| Crystal | Symmetry | Case | Functional | Remark | Result | experiment |
|---|---|---|---|---|---|---|
| Ni3Te2 | P21/m | (010) surface, 7.5 Å film | PBE | - | E$_{vac}$ − E$_{F}$ 4.47 eV | - |
| GaScN$_{2}$ | Pmmn | $\mathrm{V_{Ga}}$[0] center, relative to the pure elements, supercell of 32 atoms | PBE | - | defect formation energy 5.04 eV | - |
| Ge$_{3}$C | P-4m2 | $\mathrm{C_{Ge}}$[0] center (next to 4 Ge), Ge-rich environment, 32 atoms per supercell | PBE | - | defect formation energy -1.46 eV | - |
| SnGeBi$_{4}$Te$_{8}$ | Cm | 2D slab, 1 ML | PET-OMAD-S+D3(BJ) (machine-learned potential) | - | energy of cleavage 0.77 J/m² | - |
| Hf1 S1 Sn1 Te3 | Pm, #6 | sheet, 2L | LDA | doubtful | E$_{vac}$ − E$_{F}$ 5.53 eV | - |
| InCuSSe (11-20) surface | R3m | film thickness 4.0 Å | PET-MAD-S 1.6 (machine-learned potential) | - | surface formation energy 0.32 J/m² | - |
| AlBeB (110) surface | F-43m | film thickness 7.0 Å | PBE+D3(BJ) | doubtful: it includes the strain energy of another functional's geometry | surface formation energy 2.26 J/m² | - |
| Zr$_{2}$PbBaO$_{6}$ | Amm2 | $\mathrm{V_{O}}$[0] center (6-fold site), relative to the pure elements, supercell of 30 atoms | PBEsol | - | defect formation energy 6.33 eV | - |
| Fe$_{2}$MoB$_{4}$ | Immm | - | PET-OMat-S (machine-learned potential) | - | V/N 8.3 Å³/atom | volume = 8.47 Å³/atom (diffraction) |
| SnMgSSe (11-20) surface | R3m | film thickness 7.8 Å | PBE | - | ionization potential 4.61 eV | - |
| Al$_{3}$GaN$_{3}$P (11-20) surface | P3m1 | film thickness 8.2 Å | PBEsol | doubtful: it includes the strain energy of another functional's geometry | surface formation energy 0.99 J/m² | - |
| CdTiCl6 | - | Hf substituting for Ti in a sheet, 1 in 4 | HSE06 | - | ionization potential 8.77 eV | - |
| W$_{2}$S$_{3}$Te | R3m | - | PBE+D3(BJ) | - | lattice constant a 3.235 Å; c lattice constant 37.54 Å | - |
| CuAuO$_{4}$F$_{2}$ | C2 | 2D slab, 2-layer | PBE+D3(BJ) | - | energy of cleavage 0.27 J/m² | - |
| PtHfSe$_{3}$Te | Pm | 2D slab, 2-layer | r²SCAN+D3(BJ) | doubtful | ionization potential 5.00 eV | - |
| NiPt$_{2}$Co (110) surface | Pmmm | film thickness 8.6 Å | BLYP | - | magnetization M 0.83 Bohr magnetons per atom | - |